Calculated properties

Within G0W0@HSE06, tetradymite-type Sb2Te2Se [R-3m] (start: HSE06) is found to have a lowest direct QP gap from one-shot GW starting from HSE06 of 0.29 eV and an excess of the smallest direct quasiparticle bandgap over the fundamental one in one-shot GW from HSE06 of 0.00 eV. Experiment gives it a band gap of 0.34 eV (296 K, optical transmission).
Zr2IrZn [Fm-3m] was studied in r²SCAN, where its incompressibility equals 155 GPa.
Within the study of adsorption in HSE06 (starting from r²SCAN's structures), the (010) surface of SrLaFeSnO6 [Pc] is found to have an adsorption energy E_ads of OH calculated with the HSE06 hybrid functional of 0.16 eV.
Within HSE, Ba2MnTiO6 [R-3m] is found to have a calculated minimum direct band gap of 3.11 eV.
MnGeN2 [Pna21] was studied in r²SCAN, where its magnetic moment per atom equals 0.00 μ_B/atom.
The (100) facet of Zr6Mn7 [C2/m] was studied in r²SCAN, where its electron work function equals 3.82 eV.
Within r²SCAN, Hf4ZnN2 [Cmcm] is found to have an incompressibility of 192 GPa.
Within r²SCANh, Zn8Ga15RuO32 [R-3m] is found to have a calculated bandgap energy of 2.09 eV.
Within r²SCAN, Ba2MgSn6 [P-3m1] is found to have a shear elastic modulus of 19 GPa and an elastic modulus of 49 GPa.
Neutral V_{In} in indium monoselenide [I4/mmm] was studied in r²SCAN, where its M_tot(with vacancy) − M_tot(pristine) equals 0.00 μB.
Within r²SCAN, Fe64NiSi63 [Pm-3m] (remark: the magnetic order is undecided) is found to have a magnetic moment per atom of 0.02 μ_B/atom.
Within r²SCAN, the (121) facet of CdGaBO4 [Pnma] is found to have a specific surface energy of 1.09 J m⁻².
CaZnAl3 [I4mm] was studied in r²SCAN, where its density equals 3.14 g/cc, its E_compound − E_competing phases equals -23 meV atom⁻¹, its E_coh per atom equals 3.18 eV atom⁻¹ and its total density of states (TDOS) at EF equals 0.21 per eV per atom.
Within LDA, Y2Ni3Rh [R-3m] (compare: elements) is found to have a DFT-LDA atomic volume of 14.86 Å³/atom and an E_f (LDA) of -0.555 eV atom⁻¹.
BaAg3Zn2 [P6/mmm] was studied in r²SCAN+rVV10, where its shear elastic modulus equals 24 GPa and its elastic modulus equals 65 GPa.
Within r²SCAN+U, Mn2In2O7 [Fd-3m] is found to have a magnetic moment per atom of 0.55 μ_B/atom.